Q: What does DFT (PBE) give for MgCo2O3 (space group P3m1) (at 16 GPa)?
A: The mean atomic volume is 10.6 Å³/atom.

Task: estimate the rev-vdW-DF2 result for Ta2S5 (space group P2/m) (at 3 GPa).
Answer: mean atomic volume 23.4 Å³/atom

Q: What does PET-OMat-S (machine-learned potential) give for SnCN2H5Cl3 (space group Amm2)?
A: The mean atomic volume is 16.8 Å³/atom.

Q: What does GFN1-xTB (tight binding) give for Sn11Si (space group Cm)?
A: The mean atomic volume is 33.1 Å³/atom.

Task: estimate the GFN1-xTB (tight binding) result for Ge3Si5 (space group Pmm2) ((001) in-plane biaxial strain of +2%).
Answer: mean atomic volume 23.2 Å³/atom

Q: What does DFT (r2SCAN) give for vacancy-ordered double perovskite rubidium hexabromostannate(IV) ((001) in-plane biaxial strain of -1.5%)?
A: The mean atomic volume is 34.0 Å³/atom.

Task: estimate the SevenNet-0 (machine-learned potential) result for Cu2PbSnTe4 (space group I-4) ((100) in-plane biaxial strain of +0.8%).
Answer: mean atomic volume 33.6 Å³/atom

Q: What does PET-OMat-S (machine-learned potential) give for strontium magnesium molybdenum oxide (space group I4/m)?
A: The mean atomic volume is 12.7 Å³/atom.
Experiment gives Sr2MgMoO6 (P-1) a volume of 12.27 Å³/atom (diffraction).

Task: estimate the DFT (r2SCAN) result for macedonite (lead(II) titanate).
Answer: mean atomic volume 13.1 Å³/atom
Measurements on it find a volume of 12.67 Å³/atom (158 K, diffraction).

Task: estimate the PBE+D3(BJ) result for TaWS2Se2 (space group P3m1).
Answer: mean atomic volume 19.3 Å³/atom

Task: estimate the DFT (PBEsol) result for indium orthovanadate (space group I4_1/a).
Answer: mean atomic volume 10.9 Å³/atom
When InVO4 (Cmcm) is measured, the volume is 13.53 Å³/atom (diffraction).

Q: What does DFT (PBE) give for Pb2TlTaO6 (space group Fm-3m)?
A: The mean atomic volume is 14.9 Å³/atom.